When HgCa3O4 in P4/mmm is calculated with GGA-PBEsol, the volume is 14 Å³ per atom. When Ta3VSi4 in Pmm2 is calculated with GGA-PBE, the volume is 15 Å³ per atom. When Y2GeSiO7 in Cm (+0.75% biaxial strain in the (010) plane) is calculated with GGA-PBE, the volume is 14 Å³ per atom. When B2 ZnAu (at 5 GPa) is calculated with GGA-PBEsol, the volume is 15 Å³ per atom. In experiments on ZnAu (Pm-3m) at ambient pressure, the volume is 16.23 Å³/atom (diffraction). We ran GGA-PBEsol on FeCo in Cmmm and found that its volume is 11 Å³ per atom. In experiments on FeCo (Pm-3m), the volume is 11.66 Å³/atom (diffraction). When Sn2NiAg5 in Pmm2 is calculated with LDA, the volume is 17 Å³ per atom. When ZnTe in P63/mmc is calculated with SevenNet-0 (machine-learned potential), the volume is 25 Å³ per atom. When ZnTe (F-43m) is measured, the volume is 28.22 Å³/atom (diffraction). When ZnHg4S5 in I-4m2 is calculated with MACE-MPA-0 (machine-learned potential), the volume is 26 Å³ per atom. We ran PET-OMat-S (machine-learned potential) on ordered In0.5Ga0.25Al0.25As in Pmm2 and found that its volume is 27 Å³ per atom. When InCuF4 in C2/m is calculated with PBE+D3(BJ), the volume is 14 Å³ per atom. We ran vdW-DF-cx on Sn2Cu3Ni3 in Amm2 and found that its volume is 13 Å³ per atom. When cubic TiCaO3 (+2% biaxial strain in the (001) plane) is calculated with rigid-ion Morse (force field), the volume is 12 Å³ per atom. In the lab, unstrained TiCaO3 (Pnma) shows a volume of 11.18 Å³/atom (diffraction). When ordered InTe0.5Se0.5 in Cm is calculated with PET-OMat-S+D3(BJ) (machine-learned potential), the volume is 28 Å³ per atom. When Ti2NaCP in P4mm is calculated with GGA-PBEsol, the volume is 19 Å³ per atom. When CaCo2O4 in Fd-3m is calculated with PET-OMat-S (machine-learned potential), the volume is 11 Å³ per atom. We ran MACE-MPA-0 (machine-learned potential) on TaSi5C6 in Pm and found that its volume is 11 Å³ per atom. We ran GGA-PBEsol on Li2I3 in R-3c and found that its volume is 29 Å³ per atom. We ran rigid-ion Morse (force field) on tausonite (TiSrO3) (-0.8% uniaxial strain along [111]) and found that its volume is 12 Å³ per atom. When unstrained TiSrO3 (Pm-3m) is measured, the volume is 11.91 Å³/atom (diffraction). We ran CHGNet 0.3.0 (machine-learned potential) on In7Ni4Sb in R3m (+2.4% biaxial strain in the (0001) plane) and found that its volume is 20 Å³ per atom. When Sr in Im-3m is calculated with PET-OMAD-S (machine-learned potential), the volume is 51 Å³ per atom. In experiments on Sr (Fm-3m), the volume is 56.32 Å³/atom (diffraction). We ran GGA-PBE on InAgBa2O4 in P4/mmm and found that its volume is 19 Å³ per atom. We ran Stillinger-Weber (force field) on ZnHg2Te3 in Imm2 (-2.25% uniaxial strain along [100]) and found that its volume is 32 Å³ per atom. We ran GGA-PBEsol on TaSbSe5 in I4mm and found that its volume is 45 Å³ per atom. When CdSiO3 in Cm is calculated with r²SCAN, the volume is 12 Å³ per atom. Experimentally, CdSiO3 (P21/c) has a volume of 12.62 Å³/atom (293 K, diffraction). We ran GGA-PBEsol on AlGaIn4N6 in Cm (+2% uniaxial strain along [001]) and found that its volume is 14 Å³ per atom. We ran GGA-PBEsol on ordered Ge0.25Si0.75O2 in P321 (-2% biaxial strain in the (0001) plane) and found that its volume is 16 Å³ per atom. We ran GGA-PBEsol on AlMnLa2O6 in P4/mmm and found that its volume is 11 Å³ per atom. We ran PBE+D3(BJ) on W3MoS8 in Imm2 (+2% biaxial strain in the (010) plane) and found that its volume is 18 Å³ per atom. We ran PBE+U on Cu5La3GdAs8 in Amm2 and found that its volume is 20 Å³ per atom. When Ni6SbTe2 in I4mm is calculated with WC, the volume is 15 Å³ per atom. When NbSrBaO4 in I4mm is calculated with GGA-PBE, the volume is 16 Å³ per atom. We ran GGA-PBE on purple plague (Al2Au) in Fm-3m (-0.8% uniaxial strain along [001]) and found that its volume is 18 Å³ per atom. As measured, unstrained Al2Au (Fm-3m) has a volume of 18.00 Å³/atom (diffraction).